Computed values

Crystal  Space group  Method  Remark  Result  experiment
BiBO3  Pna21  DFT-r2SCAN  -  C44 21.1 GPa; C55 50.5 GPa; C66 19.2 GPa  -
Sc4N3F2  C2/m  DFT-r2SCAN  -  C44 62.7 GPa; C55 49.5 GPa; C66 111 GPa; C15 -11.7 GPa; C25 -2.4 GPa; C35 -16.8 GPa  -
V2LuO6  P-1  r2SCAN+U  -  C11 162 GPa; C12 62.1 GPa; C13 84.2 GPa; C22 187 GPa; C23 70.2 GPa; C33 253 GPa  -
Pb (lead)  Fm-3m  DFT-r2SCAN  -  C11 51.5 GPa; C12 40.8 GPa; C44 17.2 GPa  C11 = 49.53 GPa (single crystal, 300 K), C12 = 40.9 GPa (single crystal), C44 = 14.4 GPa (single crystal, 293 K, adiabatic, vibrating rod resonance)
Pt3SnBi2  Cmcm  DFT-r2SCAN  -  C11 154 GPa; C12 109 GPa; C13 87.5 GPa; C22 161 GPa; C23 89.4 GPa; C33 228 GPa  -
MoO9HS2  P21/c  r2SCAN+U+rVV10  -  C11 47.8 GPa; C12 22.2 GPa; C13 20.0 GPa; C22 116 GPa; C23 54.6 GPa; C33 74.6 GPa  -
Ga3In2Zn2  C2/m  DFT-r2SCAN  -  C44 13.6 GPa; C55 17.2 GPa; C66 10.7 GPa; C15 1.1 GPa; C25 0.3 GPa; C35 6.3 GPa  -
In4Y  Imma  DFT-r2SCAN  -  C44 17.4 GPa; C55 27.4 GPa; C66 25.4 GPa  -
AgCu3Ba2As4  P-4m2  DFT-r2SCAN  -  C11 107 GPa; C12 62.4 GPa; C13 53.6 GPa; C33 110 GPa; C44 47.9 GPa; C66 30.8 GPa  -
Al3Mg9Sr  C2/m  DFT-r2SCAN  -  C44 38.6 GPa; C55 26.3 GPa; C66 27.1 GPa; C15 0.7 GPa; C25 -2.4 GPa; C35 0.3 GPa  -
Hf4C2BiS  P-6m2  DFT-r2SCAN  -  C11 253 GPa; C12 97.4 GPa; C13 105 GPa; C33 262 GPa; C44 100 GPa  -
ZrPbS3  Pnma  DFT-r2SCAN  -  C44 13.9 GPa; C55 16.2 GPa; C66 28.6 GPa  -
In2AuNa3  Fd-3m  DFT-r2SCAN  -  C11 48.6 GPa; C12 20.1 GPa; C44 14.7 GPa  -
La4AuTe3  Cmmm  r2SCAN+rVV10  -  C44 14.9 GPa; C55 49.9 GPa; C66 16.9 GPa  -
NiCo3La2As4  P-4m2  DFT-r2SCAN  -  C11 217 GPa; C12 70.3 GPa; C13 87.8 GPa; C33 213 GPa; C44 85.4 GPa; C66 54.5 GPa  -
Sn2MgK2S6  C2/m  r2SCAN+rVV10  -  C11 97.8 GPa; C12 31.0 GPa; C13 19.1 GPa; C22 93.0 GPa; C23 15.9 GPa; C33 62.5 GPa  -
C10H26IKN2O6  P-1  r2SCAN+rVV10  -  C44 9.1 GPa; C55 7.9 GPa; C66 6.9 GPa; C14 -2.2 GPa; C15 -3.8 GPa; C16 -1.3 GPa  -
MnMg6N5  P63/mcm  DFT-r2SCAN  elastically unstable  C11 190 GPa; C12 107 GPa; C13 37.0 GPa; C33 247 GPa; C44 -17.2 GPa  -
FeSrF5  P21/c  r2SCAN+U  -  C46 -0.8 GPa  -
Ba2PtSi3  Fmmm  DFT-r2SCAN  -  C11 145 GPa; C12 29.8 GPa; C13 47.3 GPa; C22 107 GPa; C23 28.0 GPa; C33 145 GPa  -
Ir5Mn3  Cmmm  DFT-r2SCAN  -  C11 381 GPa; C12 182 GPa; C13 174 GPa; C22 415 GPa; C23 165 GPa; C33 396 GPa  -
WTeCl9  P-1  r2SCAN+U+rVV10  -  C45 -1.1 GPa; C46 0.2 GPa; C56 -0.2 GPa  -
Sn2RhSr2  C2/m  DFT-r2SCAN  -  C11 62.8 GPa; C12 33.6 GPa; C13 33.1 GPa; C22 89.4 GPa; C23 36.6 GPa; C33 84.7 GPa  -
Rb2RuO4 (rubidium ruthenate)  Pnma  DFT-r2SCAN  elastically unstable  C44 -1.6 GPa; C55 14.1 GPa; C66 11.0 GPa  -